GGA-PBEsol predicts that cubic perovskite caesium lead triiodide has a formation energy from the elements of -1.16 eV/atom. Experiment gives CsPbI3 (Pnma) a formation enthalpy of -538.9 kJ/mol (solution calorimetry in DMSO).
LDA gives Pt3TiS4Se4 [P2/m] a calculated bandgap energy of 0.00 eV.
LDA gives Ni3Ir3WTi [Pmm2] an electronic density of states near the Fermi level (within about 0.2 eV) of 0.585 states/eV per atom.
GFN1-xTB (tight binding) gives ordered Ge0.375Si0.625 [Amm2] (under uniaxial strain of -0.8% in the [010] direction) (remark: without LO-TO splitting) an ω_max(Γ) of 436 cm⁻¹.